First-principles data

r2SCAN run on Ti3SiCN3 (P4mm) finished: density of states within about 0.2 eV of the Fermi level = 0.285 states/eV per atom
PBEsol run on HfTiN2 (R3m), at the lattice parameters of HfZrN2 finished: density of states within about 0.2 eV of the Fermi level = 0.444 states/eV per atom, mean Fermi velocity = 4.364 10⁵ m/s, Drude plasma energy (mean over directions) = 4.198 eV, Drude plasma energy (in the basal plane) = 4.182 eV, Drude plasma energy (along c) = 4.230 eV, resistivity times mean free path, ρλ (mean over directions) = 13.72 10⁻¹⁶ Ω m²
PBEsol run on cubic Laves phase LaPt2 finished: density of states within about 0.2 eV of the Fermi level = 0.404 states/eV per atom, shear modulus (Hill average) = 72.70 GPa, Young's modulus (Hill average) = 190.2 GPa, elastic constant C11 = 240.6 GPa, elastic constant C12 = 128.2 GPa, elastic constant C44 = 86.36 GPa
r2SCAN run on TaAs (P-6m2) finished: density of states within about 0.2 eV of the Fermi level = 0.139 states/eV per atom, Drude plasma energy (mean over directions) = 1.906 eV, Drude plasma energy (along c) = 2.347 eV, resistivity times mean free path, ρλ (mean over directions) = 61.51 10⁻¹⁶ Ω m², resistivity times mean free path, ρλ (in the basal plane) = 78.95 10⁻¹⁶ Ω m², resistivity times mean free path, ρλ (along c) = 42.65 10⁻¹⁶ Ω m²
LDA (VWN) run on cubic TiH2 finished: density of states within about 0.2 eV of the Fermi level = 0.580 states/eV per atom, mean Fermi velocity = 1.913 10⁵ m/s
PBEsol run on AlB2-type YB2 (P6/mmm) finished: density of states within about 0.2 eV of the Fermi level = 0.330 states/eV per atom, mean Fermi velocity = 6.015 10⁵ m/s, Drude plasma energy (mean over directions) = 5.282 eV, Drude plasma energy (in the basal plane) = 5.508 eV, Drude plasma energy (along c) = 4.800 eV, resistivity times mean free path, ρλ (mean over directions) = 11.16 10⁻¹⁶ Ω m²
PBE run on InBSbP (P3m1) finished: density of states within about 0.2 eV of the Fermi level = 0.354 states/eV per atom, mean Fermi velocity = 7.226 10⁵ m/s
PBEsol run on Cu (Fm-3m) finished: density of states within about 0.2 eV of the Fermi level = 0.299 states/eV per atom, mean Fermi velocity = 10.87 10⁵ m/s, Drude plasma energy (mean over directions) = 9.079 eV, resistivity times mean free path, ρλ (mean over directions) = 6.521 10⁻¹⁶ Ω m² [measured: plasma energy 9 eV (approximate, Drude plasma energy)]
PBEsol run on hcp Y finished: density of states within about 0.2 eV of the Fermi level = 1.943 states/eV per atom, mean Fermi velocity = 2.592 10⁵ m/s, shear modulus (Hill average) = 26.69 GPa, Young's modulus (Hill average) = 66.15 GPa, elastic constant C11 = 76.84 GPa, elastic constant C12 = 23.54 GPa [measured: shear modulus 25.5 GPa (α), Young's modulus 63.74 GPa, C11 77.9 GPa, C12 28.5 GPa (single crystal, 300 K)]
r2SCAN run on Mo3TiN4 (Pm-3m), at the lattice parameters of Hf3TiN4 (remark: doubtful) finished: density of states within about 0.2 eV of the Fermi level = 0.871 states/eV per atom
LDA run on beta′-MgAg finished: density of states within about 0.2 eV of the Fermi level = 0.274 states/eV per atom, mean Fermi velocity = 13.17 10⁵ m/s, shear modulus (Hill average) = 38.92 GPa, Young's modulus (Hill average) = 101.7 GPa, elastic constant C11 = 109.1 GPa, elastic constant C12 = 76.75 GPa [measured: C11 87.2 GPa (beta', single crystal, 77 K), C12 56.35 GPa (single crystal, 300 K, ultrasonic pulse-echo)]
revPBE run on Ba2N (R-3m), under +4.5% shear between [11-20] and [0001] finished: density of states within about 0.2 eV of the Fermi level = 0.512 states/eV per atom, mean Fermi velocity = 3.226 10⁵ m/s, energy relative to the unstrained cell = 0.800 meV/atom, shear stress = 0.175 GPa
PBEsol run on δ-TiN, uniaxially strained by +3.6% along [001], zero transverse strain finished: density of states within about 0.2 eV of the Fermi level = 0.423 states/eV per atom, mean Fermi velocity = 7.016 10⁵ m/s, Drude plasma energy (mean over directions) = 7.700 eV, Drude plasma energy (in the basal plane) = 7.805 eV, Drude plasma energy (along c) = 7.485 eV, resistivity times mean free path, ρλ (mean over directions) = 6.033 10⁻¹⁶ Ω m² [measured: unstrained TiN (Fm-3m): plasma energy 7 eV]
LDA run on AgCuSi (P6_3/mmc) finished: density of states within about 0.2 eV of the Fermi level = 0.312 states/eV per atom
revPBE run on CoAgAl3 (P3m1), at the lattice parameters of CoCuAl3 finished: density of states within about 0.2 eV of the Fermi level = 0.244 states/eV per atom
r2SCAN run on rhombohedral Bi (R-3m), at 4 GPa (remark: doubtful) finished: density of states within about 0.2 eV of the Fermi level = 0.043 states/eV per atom
optB88-vdW run on B11 ZrAg (P4/nmm), at 6 GPa finished: density of states within about 0.2 eV of the Fermi level = 0.544 states/eV per atom, mean Fermi velocity = 5.172 10⁵ m/s
r2SCAN run on CsAu2 (P6/mmm) finished: density of states within about 0.2 eV of the Fermi level = 0.195 states/eV per atom
PBE run on NaTl-type LiAl, (001)-plane biaxial strain: -2% finished: density of states within about 0.2 eV of the Fermi level = 0.176 states/eV per atom, mean Fermi velocity = 5.714 10⁵ m/s, Drude plasma energy (mean over directions) = 3.124 eV, Drude plasma energy (in the basal plane) = 2.998 eV, Drude plasma energy (along c) = 3.362 eV, resistivity times mean free path, ρλ (mean over directions) = 31.83 10⁻¹⁶ Ω m²
MS2 run on VNb2C (P63/mmc) (remark: not the ground state) finished: density of states within about 0.2 eV of the Fermi level = 0.626 states/eV per atom, spin polarisation near the Fermi level = 27.60 %, largest spin moment on one atom = 1.543 μB
LDA run on alpha-Sn (Fd-3m) finished: density of states within about 0.2 eV of the Fermi level = 0.060 states/eV per atom
PBEsol run on WRuN (R3m) finished: density of states within about 0.2 eV of the Fermi level = 0.481 states/eV per atom, mean Fermi velocity = 3.496 10⁵ m/s, Drude plasma energy (mean over directions) = 3.908 eV, Drude plasma energy (in the basal plane) = 4.326 eV, Drude plasma energy (along c) = 2.898 eV, resistivity times mean free path, ρλ (mean over directions) = 12.46 10⁻¹⁶ Ω m²
PBEsol run on LiGa (Fd-3m) (remark: doubtful) finished: density of states within about 0.2 eV of the Fermi level = 0.127 states/eV per atom, Drude plasma energy (mean over directions) = 2.907 eV
PW91 run on HfMoN2 (P-6m2), at the lattice parameters of HfNbN2 finished: density of states within about 0.2 eV of the Fermi level = 0.635 states/eV per atom, mean Fermi velocity = 2.912 10⁵ m/s